First-principles data

[MACE-MPA-0 (machine-learned potential)] SrLaFe2O6 in P4/mmm: volume = 12.2 Å³ per atom
[TPSS] Li2TaNbO6 in R-3, ε_biax = +1.6% in the (0001) plane (remark: doubtful): hole mass (harmonic mean over directions) = 1.758 m_e
[WC] NaLiZnS2 in I-4m2: calculated smallest direct gap = 2.029 eV [measured: NaLiZnS2 (alloy, P-3m1): band gap 3.41 eV (UV-Vis transmission)]
[SevenNet-0 (machine-learned potential)] MgZnIn4O8 in F-43m: bulk modulus = 131 GPa
[DFT (PBEsol)] Hg2AgF3 in P-3m1: volume = 14.9 Å³ per atom
[rSCAN] CdHfCl6 in R-3m (remark: doubtful: it includes the strain energy of another functional's geometry): energy of formation = -1.77 eV per atom
[DFT-LDA] zinc monoxide (ZnO): calculated smallest direct gap = 0.731 eV [measured: band gap 3.2 eV (300 K)]
[DFT (PBEsol)] Pd3NiGeSi3 in Pm: volume = 14.2 Å³ per atom
[DFT (PBE)] BST 50/50 (BaSrTi2O6) in P4/mmm: volume = 12.7 Å³ per atom
[PET-OMAD-S (machine-learned potential)] gold (Au): shear modulus (Hill average) = 17.57 GPa, Young's modulus (Hill average) = 50.86 GPa, elastic constant C11 = 176.6 GPa, elastic constant C12 = 152.9 GPa, elastic constant C44 = 22.94 GPa [measured: shear modulus 27 GPa (fcc), Young's modulus 79 GPa (fcc), C11 189 GPa (fcc), C12 157 GPa (single crystal, 298 K, adiabatic), C44 42 GPa (fcc)]
[DFT (PBEsol)] Zn6S2Se3Te in P3m1: elastic Debye temperature = 283.1 K
[DFT (PBE)] Hf3N2O3 in Cmcm: lattice constant a = 4.044 Å, lattice constant b = 10.54 Å, lattice constant c = 10.56 Å, density = 9.020 g/cm³, mean distance to the nearest neighbour = 2.094 Å, shortest distance from Hf to its first shell of neighbours = 2.073 Å
[DFT-LDA] CoNi4Si10 in Immm: density of states within about 0.4 eV of the Fermi level = 0.223 states/eV per atom
[PET-MAD-S 1.6 (machine-learned potential)] HfWSi4 in F222: bulk modulus = 157 GPa
[DFT (PBE)] MoNbAl4 in P2, pressure: 2.5 GPa: volume = 15.9 Å³ per atom
[DFT (PBEsol)] Fe3CoB4 in Imm2: density of states within about 0.4 eV of the Fermi level = 0.649 states/eV per atom, spin polarisation near the Fermi level = -45.85 %, largest spin moment on one atom = 1.485 μB